InB2N3 [Cmc21], +1.5% biaxial strain in the (100) plane by DFT (PBEsol) => length of lattice vector a 2.764 Å, b-axis lattice constant 16.40 Å, lattice parameter c 4.490 Å, ρ 5.824 g/cc, mean nearest-neighbor separation 1.685 Å, distance from indium to the closest atom in its first coordination shell 2.142 Å
Mg3SnSe2Te2 [Pmmm, No. 47], uniaxial strain ∥ [001]: +2.25% by DFT (r2SCAN) => length of lattice vector a 4.072 Å, b-axis lattice constant 5.966 Å, lattice parameter c 8.438 Å, ρ 4.899 g/cc, mean nearest-neighbor separation 2.888 Å, distance from magnesium to the closest atom in its first coordination shell 2.818 Å
Ba2ZrTiO6 [P4/mmm, No. 123], (001)-plane biaxial strain: +1.5% by DFT (PBEsol) => length of lattice vector a 4.167 Å, lattice parameter c 8.073 Å, ρ 6.038 g/cc, mean nearest-neighbor separation 2.187 Å, distance from titanium to the closest atom in its first coordination shell 1.924 Å, longest Ti–neighbour distance in the first coordination sphere 2.084 Å
CdHgAsI [R3m, No. 160], (0001)-plane biaxial strain: -3% by DFT-LDA => length of lattice vector a 4.305 Å, lattice parameter c 22.70 Å, ρ 7.038 g/cc, mean nearest-neighbor separation 2.600 Å, distance from cadmium to the closest atom in its first coordination shell 2.514 Å, longest Cd–neighbour distance in the first coordination sphere 2.514 Å
Co2Ni2Si7Ge [Fmm2, No. 42] by DFT (PBE) => length of lattice vector a 7.660 Å, b-axis lattice constant 7.667 Å, lattice parameter c 10.90 Å, ρ 5.234 g/cc, mean nearest-neighbor separation 2.324 Å
MoFeNi2P2 [Amm2] by DFT (PBEsol) => length of lattice vector a 7.238 Å, b-axis lattice constant 9.910 Å, lattice parameter c 5.715 Å, ρ 8.047 g/cc, mean nearest-neighbor separation 2.242 Å, distance from iron to the closest atom in its first coordination shell 2.272 Å
LaInN2 [P4/mmm, No. 123] by DFT (r2SCAN) => length of lattice vector a 3.587 Å, lattice parameter c 4.977 Å, ρ 7.304 g/cc, mean nearest-neighbor separation 2.489 Å, distance from indium to the closest atom in its first coordination shell 2.489 Å, longest In–neighbour distance in the first coordination sphere 2.537 Å
BaPbSn2S4 [C2/m, No. 12], (010)-plane biaxial strain: +1.5% by DFT (PBEsol) => length of lattice vector a 14.09 Å, b-axis lattice constant 4.162 Å, lattice parameter c 7.512 Å, ρ 5.450 g/cc, mean nearest-neighbor separation 2.851 Å, distance from lead to the closest atom in its first coordination shell 2.963 Å
WMoO6 [Pmma, No. 51], (100)-plane biaxial strain: -1% by DFT (PBE) => length of lattice vector a 7.549 Å, b-axis lattice constant 7.463 Å, lattice parameter c 4.026 Å, ρ 5.502 g/cc, mean nearest-neighbor separation 1.819 Å, distance from oxygen to the closest atom in its first coordination shell 1.716 Å
KAg2AsO4 [I-42m, No. 121], uniaxial strain ∥ [110]: +3% by DFT (PBE) => length of lattice vector a 6.042 Å, lattice parameter c 7.111 Å, ρ 5.042 g/cc, mean nearest-neighbor separation 2.037 Å, distance from oxygen to the closest atom in its first coordination shell 1.735 Å, longest O–neighbour distance in the first coordination sphere 1.743 Å [experiment: unstrained KAg2AsO4 (I-42m): a = 5.903, c = 7.082 Å (293 K, diffraction)]
HfPtS4 [P2/m, No. 10], uniaxial strain ∥ [100]: +2% by PBE+D3(BJ) => length of lattice vector a 5.745 Å, b-axis lattice constant 3.583 Å, lattice parameter c 5.848 Å, ρ 6.926 g/cc, mean nearest-neighbor separation 2.442 Å, distance from platinum to the closest atom in its first coordination shell 2.416 Å
β-Fe2PO5, 5 GPa by DFT (r2SCAN) => length of lattice vector a 5.305 Å, lattice parameter c 12.32 Å, ρ 4.265 g/cc, mean nearest-neighbor separation 1.713 Å, distance from oxygen to the closest atom in its first coordination shell 1.522 Å, longest O–neighbour distance in the first coordination sphere 2.033 Å [experiment: Fe2PO5 (α, Pnma) at ambient pressure: density = 4.039 g/cm³ (single crystal); Fe2PO5 (I41/amd) at ambient pressure: a = 5.336, c = 12.457 Å (293 K, diffraction)]
ZnLa2O4 [I4/mmm, No. 139] by DFT (PBEsol) => length of lattice vector a 3.891 Å, lattice parameter c 12.55 Å, ρ 7.116 g/cc, mean nearest-neighbor separation 2.134 Å, distance from lanthanum to the closest atom in its first coordination shell 2.275 Å, longest La–neighbour distance in the first coordination sphere 2.275 Å
cubic CsSnBr3 [Pm-3m, No. 221] by DFT (PBE) => length of lattice vector a 5.910 Å, ρ 3.951 g/cc, mean nearest-neighbor separation 3.200 Å [experiment: a = 5.803 Å (cubic perovskite, 300 K, powder XRD)]
argutite (GeO2), (001)-plane biaxial strain: +0.8% by DFT (PBE) => length of lattice vector a 4.522 Å, lattice parameter c 2.894 Å, ρ 5.871 g/cc, mean nearest-neighbor separation 1.899 Å, distance from oxygen to the closest atom in its first coordination shell 1.899 Å, longest O–neighbour distance in the first coordination sphere 1.968 Å [experiment: unstrained GeO2 (C4 (rutile) type, P42/mnm): a = 4.4, c = 2.87 Å; unstrained GeO2 (tetragonal, P42/mnm): density = 6.28 g/cm³ (single crystal)]
Si2CGe [P3m1, No. 156], (0001)-plane biaxial strain: -3% by DFT (PBE) => length of lattice vector a 3.368 Å, lattice parameter c 18.12 Å, ρ 3.942 g/cc, mean nearest-neighbor separation 2.055 Å, distance from germanium to the closest atom in its first coordination shell 2.272 Å, longest Ge–neighbour distance in the first coordination sphere 2.405 Å